Ta2Os (P-3m1); MACE-MPA-0 (machine-learned potential); mean atomic volume: 16.7 Å³/atom
CoAgPtNiAl4 (Pmmm); PET-OMat-S (machine-learned potential); mean atomic volume: 13.6 Å³/atom
intermetallic Ni4Cu3 (I4/mmm), +1.5% (001) biaxial strain; EAM (force field); mean atomic volume: 11.5 Å³/atom
Y5HfN6 (yttrium hafnium nitride) (C2/m), 15 GPa; MACE-MPA-0 (machine-learned potential); mean atomic volume: 13.2 Å³/atom
TaNb3B4 (Pm-3m), +0.8% uniaxial strain along [110]; PET-MAD-S 1.6 (machine-learned potential); mean atomic volume: 12.3 Å³/atom
Cs4Na2SbP (P-6m2); N12; mean atomic volume: 42.4 Å³/atom
HfSnPt3Se10 (hafnium tin platinum selenide) (P3m1); r2SCAN+rVV10; mean atomic volume: 22.9 Å³/atom
27H-SiC (P3m1), +1% uniaxial strain along [11-20]; PBEsol; mean atomic volume: 10.4 Å³/atom [experiment: unstrained SiC (R3m): volume = 10.36 Å³/atom (diffraction)]